First-principles data

GGA-PBEsol run on LuAgSSe (space group R-3m), (11-20) plane strained biaxially by +3%, remaining dimensions unchanged (remark: without LO-TO splitting) finished: highest Γ-point phonon frequency = 280 cm-1
HSE06 hybrid DFT run on YAu (space group P63/mmc) (remark: without LO-TO splitting) finished: highest Γ-point phonon frequency = 143 cm-1
r2SCAN meta-GGA run on Ti2NbV2Fe (space group C2/m) (remark: without LO-TO splitting) finished: highest Γ-point phonon frequency = 379 cm-1
SevenNet-0 (machine-learned potential) run on In4S2Te3Se (space group P1), +2% biaxial strain in the (010) plane (remark: without LO-TO splitting) finished: highest Γ-point phonon frequency = 293 cm-1
r2SCAN meta-GGA run on Ta3Cr2 (space group I4/mmm) (remark: without LO-TO splitting) finished: highest Γ-point phonon frequency = 274 cm-1
r2SCAN meta-GGA run on CsSrCO3F (space group P-6m2), (11-20) plane strained biaxially by +1.5%, remaining dimensions unchanged (remark: without LO-TO splitting) finished: highest Γ-point phonon frequency = 1442 cm-1
r2SCAN meta-GGA run on Cs3RbAu2P2 (space group Pm) (remark: without LO-TO splitting) finished: highest Γ-point phonon frequency = 295 cm-1
GFN1-xTB (tight binding) run on rock-salt gallium mononitride (space group Fm-3m) (remark: without LO-TO splitting) finished: highest Γ-point phonon frequency = 106 cm-1; vs measured: GaN (F-43m): highest zone-centre phonon 552 cm⁻¹
HSE06 hybrid DFT run on Cu2SnSiO6 (space group Pmm2), +0.75% shear strain between [100] and [010] (remark: not the ground state; without LO-TO splitting) finished: highest Γ-point phonon frequency = 1006 cm-1
GGA-PBEsol run on PtAg4Sn (space group C2/m) (remark: without LO-TO splitting) finished: highest Γ-point phonon frequency = 182 cm-1
r2SCAN meta-GGA run on ScCo3B2 (space group P6/mmm), under uniaxial strain of +2% in the [11-20] direction (remark: without LO-TO splitting) finished: highest Γ-point phonon frequency = 670 cm-1
r2SCAN+D3(BJ) run on antimony(III) bromide (space group P-1), at p = 1 GPa (remark: without LO-TO splitting) finished: highest Γ-point phonon frequency = 223 cm-1
SevenNet-l3i5 (machine-learned potential) run on SrOs2O6 (space group P-31m), (0001) plane strained biaxially by +1.5%, remaining dimensions unchanged (remark: without LO-TO splitting) finished: highest Γ-point phonon frequency = 649 cm-1
HSE06 hybrid DFT run on Tl2SnMg2Te4 (space group C2/m) (remark: without LO-TO splitting) finished: highest Γ-point phonon frequency = 276 cm-1
GGA-PBEsol run on Nb4Ni4SiGe3 (space group I4mm) (remark: without LO-TO splitting) finished: highest Γ-point phonon frequency = 401 cm-1
HSE06 hybrid DFT run on D022-MgAl3 (remark: without LO-TO splitting) finished: highest Γ-point phonon frequency = 305 cm-1
r2SCAN meta-GGA run on InGaSSe2 (space group Cc), (010)-plane biaxial strain: -1.5% (remark: without LO-TO splitting) finished: highest Γ-point phonon frequency = 382 cm-1
r2SCAN meta-GGA run on Pt2SeS (space group Fmmm), under uniaxial strain of -0.75% in the [100] direction (remark: without LO-TO splitting) finished: highest Γ-point phonon frequency = 398 cm-1
PET-MAD-S 1.6 (machine-learned potential) run on Ba2IrO4 (space group I4/mmm), (110)-plane biaxial strain: -0.5% (remark: without LO-TO splitting) finished: highest Γ-point phonon frequency = 564 cm-1
HISS run on Ta3Ni2 (space group I4/mmm) (remark: without LO-TO splitting) finished: highest Γ-point phonon frequency = 239 cm-1
r2SCAN meta-GGA run on Rb2Ga2SiGe (space group P-6m2), (0001) plane strained biaxially by +3%, remaining dimensions unchanged (remark: without LO-TO splitting) finished: highest Γ-point phonon frequency = 314 cm-1
PET-OMat-S (machine-learned potential) run on Ag2HgSnSTe3 (space group Cm), at p = 4 GPa (remark: without LO-TO splitting) finished: highest Γ-point phonon frequency = 312 cm-1
GGA-PBEsol run on magnesium metasilicate post-perovskite (remark: without LO-TO splitting) finished: highest Γ-point phonon frequency = 806 cm-1; vs measured: MgSiO3 (R-3): highest zone-centre phonon 802 cm⁻¹ (powder, 293 K, Raman spectroscopy)
r2SCAN meta-GGA run on R-diniobium pentoxide, sheared by +5.4% between the [010] and [001] axes (remark: without LO-TO splitting) finished: highest Γ-point phonon frequency = 826 cm-1; vs measured: unstrained Nb2O5 (N, C2/m): highest zone-centre phonon 995 cm⁻¹ (298 K)
PET-OMat-S (machine-learned potential) run on Zr2Co2Cu (space group Immm) (remark: without LO-TO splitting) finished: highest Γ-point phonon frequency = 255 cm-1
HSE06 hybrid DFT run on TiV2Ga3 (space group Cmmm), -2.4% uniaxial strain along [010] (remark: without LO-TO splitting) finished: highest Γ-point phonon frequency = 320 cm-1
r2SCAN meta-GGA run on TaFeCoPb (space group F-43m) (remark: without LO-TO splitting) finished: highest Γ-point phonon frequency = 206 cm-1
r2SCAN meta-GGA run on InAl2As2Bi (space group P3m1), keeping the InAl2As2Sb lattice (remark: without LO-TO splitting) finished: highest Γ-point phonon frequency = 371 cm-1
GGA-PBEsol run on Ba2SiF8 (space group C2/m) (remark: without LO-TO splitting) finished: highest Γ-point phonon frequency = 776 cm-1
r2SCAN meta-GGA run on KRb3Pt2H4 (space group P-4m2), -2.4% uniaxial strain along [100] (remark: without LO-TO splitting) finished: highest Γ-point phonon frequency = 2018 cm-1
r2SCAN meta-GGA run on VRh4 (space group I4/m) (remark: without LO-TO splitting) finished: highest Γ-point phonon frequency = 232 cm-1
rigid-ion Morse (force field) run on perovskite MgGeO3 (space group Pnma) (remark: without LO-TO splitting) finished: highest Γ-point phonon frequency = 914 cm-1; vs measured: MgGeO3 (R-3): highest zone-centre phonon 719 cm⁻¹ (powder, 293 K, Raman spectroscopy)